{"compound": "distorted infinite-layer FeCaO2", "method": "r²SCAN, with HSE06's ε∞", "static permittivity": 14.7}
{"compound": "alpha-SrSiO3", "space_group": "C2/c", "method": "r2SCAN", "static permittivity": 7.2, "measured": "static permittivity 7 (approximate value)"}
{"compound": "GdVO4 (gadolinium vanadate)", "space_group": "I41/a", "method": "r²SCAN, with HSE06's ε∞", "static permittivity": 15.8}
{"compound": "Cu2Sr4O7", "space_group": "P21/c", "method": "r2SCAN", "static permittivity": 14.6}
{"compound": "HfSr2S4", "space_group": "Pbam", "method": "HSEsol", "static permittivity": 27.5}
{"compound": "zircon-type scandium arsenate", "space_group": "I41/amd", "method": "HSE06", "static permittivity": 12.7}
{"compound": "triclinic gadolinium pyrosilicate", "method": "r²SCAN, with HSE06's ε∞", "static permittivity": 13.4}
{"compound": "rock-salt barium oxide", "space_group": "Fm-3m", "method": "HSEsol", "static permittivity": 58.2, "measured": "static permittivity 34 (rocksalt)"}
{"compound": "wolframite-type nickel tungstate", "method": "r²SCAN+U, with HSE06's ε∞", "static permittivity": 14.6, "measured": "static permittivity 13.3 (wolframite, ceramic, at microwave frequency)"}
{"compound": "rutile tin dioxide", "method": "r2SCAN", "static permittivity": 11.1, "measured": "static permittivity 9 (ceramic)"}
{"compound": "scheelite-type calcium molybdate", "space_group": "I41/a", "method": "r2SCAN", "static permittivity": 10.9, "measured": "static permittivity 10.79 (scheelite, tetragonal, ceramic, microwave dielectric measurement)"}
{"compound": "TaSr2Na3O6", "space_group": "C2/m", "method": "r2SCAN", "static permittivity": 13.4}
{"compound": "LuVO4 (lutetium orthovanadate)", "space_group": "C2/m", "method": "HSE06", "static permittivity": 10.8}
{"compound": "PaSr2O4", "space_group": "Pbam", "method": "PBEsol+U", "static permittivity": 14.4}
{"compound": "ZrSrTeO6", "space_group": "P312", "method": "r2SCAN", "static permittivity": 11.2}
{"compound": "Cd3SiO5 (tricadmium silicate)", "space_group": "P4/nmm", "method": "r2SCAN", "static permittivity": 15.9}